Computed values

r2SCAN predicts that a (101) film of Ca5Ag4Zn (about 7 Å thick ({510} on the underlying cubic axes), with Au for the outermost Ag) has a density of states within about 0.2 eV of the Fermi level of 0.595 states/eV per atom.
r2SCAN gives carbon at the germanium position (site 6 of 9) in ordered Ge0.5625Si0.4375 [R3m] (1 in 27) a lattice constant a of 3.899 Å, a lattice constant c of 76.43 Å, a mean distance from the doped site to its 4 nearest neighbours of 2.043 Å and a change in volume per atom of -2.612 %.
HSE06 predicts that Ta2NbW5 [Pmm2] has a density of states within about 0.4 eV of the Fermi level of 0.637 states/eV per atom.
HSE06 predicts that oxygen at the nitrogen position in MgHN [Ama2] (1 in 16) has a theoretical widest gap near the Fermi level of 3.392 eV and a theoretical gap between filled and empty levels of 0.000 eV.
r2SCAN predicts that WPt9In2 [P4/mmm] has a formation energy of -0.40 eV per atom.
HSE06 predicts that vanadium at the tantalum position in ordered Hf0.5Zr0.5TaGe [I4mm] (1 in 10) has a substitution energy of -0.28 eV.
LDA gives IrNiCu2Ag3 [Cm] (remark: doubtful: it includes the strain energy of another functional's geometry) a formation energy of 0.26 eV per atom.
HSE06 gives magnesium at the indium position (13-fold site) in In8GaSn6 [R-3] (1 in 16) a substitution energy of -0.24 eV.
In the lab, bulk BaMgBiF (LaOAgS-type (1111) tetragonal, P4/nmm) shows a band gap of 0.9 eV (powder, diffuse reflectance). HISS+SOC gives the (100) surface of BaMgBiF [P4/nmm] (11.6 Å film) a theoretical smallest direct gap of 1.053 eV.
r2SCAN predicts that ordered BeHg0.5Zn0.5Se0.5Te1.5 [Pmm2] has a bulk modulus of 55 GPa.
PBEsol gives Pt4Ag(0001) [R-3m] (11.6 Å film) a surface energy of 1.93 J/m².
r2SCAN predicts that RbSnCl3(100) [P21/m] (16.5 Å film) has an ionization potential of 6.11 eV.